Calculated properties

With LDA, we obtain for a neutral missing lead atom (site 1 of 2) in O6 Pb2 Ti1 Zr1 (space group P4mm) (supercell size: 30 atoms, reference: pure elements) a defect formation energy of 4.7 eV.
With PW91, we obtain for a (10-11) film of In (about 12 Å thick, with Sn for the outermost In) a density of electronic states g(E) within roughly 0.2 eV on either side of the Fermi level of 0.470 states/eV per atom.
With LDA, we obtain for the (010) surface of ScInN2 (space group C2/m) (6.5 Å film) an ionisation energy of 4.7 eV.
With HSE06, we obtain for MgSb2O6 (space group P42/mnm) a calculated largest gap near E$_{F}$ of 3.203 eV and a calculated gap between the highest occupied and lowest unoccupied levels of 3.203 eV. Measurements on it find an optical gap of 4.3 eV (powder, optical).
With HSE06@PBE, we obtain for the (111) vacancy-ordered double perovskite Cs$_{2}$SnCl$_{6}$ surface (film 6.2 angstroms in thickness) an ionisation energy of 7.8 eV.
Calculations on an atomically thin sheet of Hf1 S2 with PBEsol yield an a of 3.596 Å and a thickness excluding van der Waals radii of 2.901 Å.
With r²SCAN+rVV10, we obtain for Mo1 S8 Ti2 W1 (space group Pm) (remark: doubtful: it includes the strain energy of another functional's geometry) an enthalpy of mixing ΔH$_{mix}$ from the R3m end members TiMoS$_{4}$ and TiWS$_{4}$ of -1.402 meV atom⁻¹.
With PBEsol, we obtain for Hf1 O4 Ti1 (space group P2/c) a static dielectric constant of 23. As measured, Hf1 O4 Ti1 (alloy, Pbcn) has a static permittivity of 33 (293 K, dielectric measurement at 1 kHz).
With PET-OMAD-S (machine-learned potential), we obtain for Ge1 S1 Se3 Sn1 (space group Pm) (remark: doubtful: it includes the strain energy of another functional's geometry) an enthalpy of mixing ΔH$_{mix}$ from the P2/m end members SnGeSe$_{4}$ and SnGeS$_{4}$ of 11.55 meV atom⁻¹.
With PBEsol, we obtain for bromine at the tellurium position (3-fold site) in a sheet of Ge1 Sb2 Te4 (6.25% Br doping) a thickness excluding van der Waals radii of 10.65 Å, an average distance from the impurity site to the 3 nearest atoms of 3.027 Å and a relative change in area per atom of 1.268 %.
Calculations on the (110) double perovskite Cs$_{2}$AgInF$_{6}$ surface (film 12.7 angstroms in thickness) with PBE+D3 yield an ionisation energy of 5.8 eV.
Calculations on the (001) surface of rock-salt RbF (space group Fm-3m) (17.2 Å film) with HSE06@PBE yield an ionisation energy of 7.4 eV.